C5H6NO3P (Pna21): theory against experiment

Volume
- expt.: 10.07 Å³/atom (295 K, diffraction)
- calculated, r2SCAN+rVV10: 9.52 Å³/atom